Calculated properties

When AlB2-type YB2 [P6/mmm] (-1.5% biaxial strain in the (10-10) plane) is calculated with PBEsol, the resistivity at 300 K is 12.4 μΩ cm. In experiments on unstrained YB2 (P6/mmm), the resistivity is 39 μΩ cm (300 K).
When IrPdSi2 [P4/mmm, No. 123] is calculated with PBEsol, the bulk modulus is 214 GPa.
We ran PET-OMAD-S (machine-learned potential) on GeSiO4 [I-4] and found that its volume is 15.5 Å³ per atom.
When Ru3Ag [P4/mmm, No. 123] is calculated with PBEsol, the density of states within about 0.2 eV of the Fermi level is 1.283 states/eV per atom, the shear modulus (Hill average) is 116.4 GPa, the Young's modulus (Hill average) is 302.1 GPa, the elastic constant C11 is 454.8 GPa, the elastic constant C12 is 130.6 GPa and the elastic constant C13 is 191.0 GPa.
When rock-salt lanthanum monoantimonide [Fm-3m, No. 225] is calculated with MACE-MPA-0 (machine-learned potential), the bulk modulus is 50 GPa. In the lab, LaSb (Fm-3m) shows a bulk modulus of 71.5 GPa.
When V [Im-3m] (at 12 GPa) is calculated with r2SCAN, the volume is 12.6 Å³ per atom. Measurements on V (Im-3m) at ambient pressure find a volume of 13.83 Å³/atom (298 K, diffraction).
When α-titanium is calculated with r2SCAN, the density of states within about 0.2 eV of the Fermi level is 0.901 states/eV per atom, the mean Fermi velocity is 3.160 10⁵ m/s, the shear modulus (Hill average) is 52.86 GPa, the Young's modulus (Hill average) is 137.9 GPa, the elastic constant C11 is 188.9 GPa and the elastic constant C12 is 89.16 GPa. When Ti (P63/mmc) is measured, the shear modulus is 42 GPa (α, 300 K), the Young's modulus is 110 GPa (annealed), the C11 is 162.4 GPa (α, hexagonal close-packed, single crystal, 298 K, adiabatic) and the C12 is 92 GPa (hcp alpha, single crystal, ultrasonic).
When CdCl2 [R-3m] (-1.2% biaxial strain in the (0001) plane) is calculated with HSE06@PBE, the calculated band gap is 4.83 eV. Experimentally, unstrained CdCl2 (R-3m) has a band gap of 6.4 eV (single crystal, near-normal-incidence reflectance).